Computed values

optB88-vdW predicts that the thallium gallium fluoride TlGaF6 (R-3) (biaxially strained by +3% in the (0001) plane) has a theoretical minimum vertical band gap of 2.784 eV.
BLYP gives Hf2Ni2GaBi intermetallic (P-4m2) (remark: doubtful: the gap is so narrow that the bands may be crossed or inverted) a theoretical minimum vertical band gap of 0.205 eV.
GGA-PBEsol predicts that the barium strontium indium oxide BaSrIn4O8 (Pm) has a theoretical minimum vertical band gap of 2.192 eV.
B3PW91 predicts that Al3 As1 P2 (P3m1) (under an applied pressure of 4 GPa) has a theoretical minimum vertical band gap of 3.738 eV.
r²SCAN predicts that Br1 Cl1 H2 O2 Pb1 Sr1 (P3m1) (+1.6% [11-20] uniaxial strain, lateral dimensions fixed) has a theoretical minimum vertical band gap of 4.123 eV.
r²SCAN predicts that Be4 Mg2 Se3 Te3 (P3m1) has a theoretical minimum vertical band gap of 1.773 eV.
r²SCAN gives Ti3Si5C8 (P3m1) a theoretical minimum vertical band gap of 1.367 eV.
SCAN+rVV10 gives wurtzite CdTe (P63mc) (+1.5% shear strain between [0001] and [11-20]) a theoretical minimum vertical band gap of 0.985 eV. In experiments on CdTe (P63mc), the band gap is 1.47 eV (film, UV-Vis absorption).
GW (G0W0@r2SCAN) predicts that Pb5 Se3 Te2 (C2/m) (under an applied pressure of 1.5 GPa) has a theoretical minimum vertical band gap of 0.830 eV.
HSE12 gives Cd1 Cu2 S4 Si1 (Pmn2_1) (under an applied pressure of 7.5 GPa) a theoretical minimum vertical band gap of 3.066 eV and an optical transition energy (median) of 7.534 eV. Measurements on Cd1 Cu2 S4 Si1 (orthorhombic, Pmn21) at ambient pressure find a band gap of 2.45 eV.
r²SCAN gives the indium gallium oxide InGaO3 (C2/c) a theoretical minimum vertical band gap of 2.177 eV. In the lab, InGaO3 (β-Ga2O3 type, C2/m) shows a band gap of 3.3 eV (approximate).
HSE gives Cd8SeTe7 (Pmm2) (on the lattice of Hg8SeTe7) a theoretical minimum vertical band gap of 1.341 eV.
DD-r2SCANH gives cubic perovskite KNbO3 (under an applied pressure of 8 GPa) a theoretical minimum vertical band gap of 4.124 eV.
HSE12s gives MgZrO3 (R-3c) a theoretical minimum vertical band gap of 6.125 eV.
DFT-LDA predicts that N (Immm) (at 1.5 GPa) has a theoretical minimum vertical band gap of 6.977 eV. Measurements on N2 (Pa-3) find an optical gap of 8.5 eV (film, 6 K, VUV absorption).
DFT-LDA predicts that the magnesium cadmium zinc sulfide MgCdZn2S4 (R3m) (biaxially strained by +0.75% in the (0001) plane) has a theoretical minimum vertical band gap of 1.593 eV.